Computed values

## cubic perovskite NaNbO3
GW (G0W0@PBE) results
computed lowest direct bandgap: 3.651 eV
observed: NaNbO3 (Pbcm): smallest direct gap 4.45 eV (295 K, spectroscopic ellipsometry)

## AgTePSe (R3m, No. 160)
r2SCAN results
remark: doubtful: the gap is so narrow that the bands may be inverted
me*: 0.06 m_0

## Mn3GaVSe8 (R3m, No. 160), under biaxial strain of -0.5% in the (0001) plane
HSE06 results
remark: doubtful
largest local magnetic moment (spin contribution): 3.466 Bohr magnetons

## YPtAu4 (F-43m)
rSCAN results
D(E) averaged from about 0.2 eV below to about 0.2 eV above EF: 0.540 states/eV per atom

## Ca8Zn6CdIn (Cmmm, No. 65)
vdW-DF2 results
D(E) averaged from about 0.4 eV below to about 0.4 eV above EF: 0.653 states/eV per atom

## Hf5Pd3 (P4/mmm, No. 123)
PET-OMat-S (machine-learned potential) results
arithmetic mean of the Voigt and Reuss shear moduli: 40.14 GPa
VRH Young's modulus: 109.2 GPa
C11: 176.3 GPa
C12: 91.73 GPa
C13: 117.7 GPa
C33: 161.2 GPa

## In5GaAs2Sb4 (Cm, No. 8), under biaxial strain of -0.5% in the (010) plane
sX-LDA results
computed band gap: 0.00 eV

## Sr3Al3Si2SbO14 (P321, No. 150), under biaxial strain of -0.75% in the (0001) plane
HSE06+BSE results
Eb (lowest direct exciton): 1.065 eV
lowest bright exciton energy: 5.055 eV
refractive index at 589 nm including excitonic effects: 1.794

## Sr2SnH8 (C2/m, No. 12)
r2SCAN results
V/N: 14.7 A^3/atom

## ZrPdCuTl (F-43m, No. 216), at the lattice parameters of ZrPdAuTl
LAK results
D(E) averaged from about 0.2 eV below to about 0.2 eV above EF: 0.387 states/eV per atom
⟨vF⟩: 5.133 10⁵ m/s

## HT-TiPtGe
PBEsol results
remark: without LO-TO splitting
highest-frequency Γ mode without LO–TO splitting: 305 1/cm

## Lu2NiIrAl4 (Amm2, No. 38), under biaxial strain of -1.5% in the (010) plane
r2SCAN results
first-shell Ni bond distance (max.): 3.000 Å
out-of-plane strain normal to (010): 1.330 %

## ordered TiNi2In0.5Ga0.5 (P4/mmm, No. 123)
HSEsol results
remark: doubtful: it relaxed to a cell whose proportions differ from the given one's by over 8%
computed band gap: 0.00 eV

## PbNb2S6 (P-31m, No. 162)
PBEsol results
formation enthalpy: -0.76 eV atom⁻¹

## UFeSe3 (Cmcm)
SevenNet-0 (machine-learned potential) results
formation enthalpy: -0.71 eV atom⁻¹

## YIrAl6 (P4/mmm, No. 123)
HSE06 results
computed band gap: 0.00 eV

## Ta4Al3 (I4/mmm, No. 139)
PBEsol results
V/N: 17.1 A^3/atom

## TiTaCo4Ir2 (Pmm2, No. 25)
BEEF-vdW results
remark: doubtful
V/N: 13.0 A^3/atom

## BiSeBr (P21/m, No. 11)
rev-vdW-DF2 results
V/N: 31.9 A^3/atom

## Bi3SbTe6 (R-3m, No. 166), R-3m ordering, 0% unlike pairs
MACE-MPA-0 (machine-learned potential) results
remark: doubtful: it includes the strain energy of another functional's geometry
energy relative to the ordered R3m structure: 0.255 meV per atom

## SnS (Pmn21)
optB88-vdW results
formation enthalpy: -0.68 eV atom⁻¹
observed: SnS (Pnma): formation enthalpy -100 kJ/mol, or -0.518 eV/atom (298 K)

## In3CuAl3Ge2 (P-62m)
LDA results
remark: doubtful: it includes the strain energy of another functional's geometry
formation enthalpy: 0.05 eV atom⁻¹

## CoCu (Pmma, No. 51), 20 GPa
PBEsol+SOC results
net magnetic moment μ: 0.78 μB per atom

## FeAu (Pm-3m)
PBEsol results
remark: not the ground state
net magnetic moment μ: 1.44 μB per atom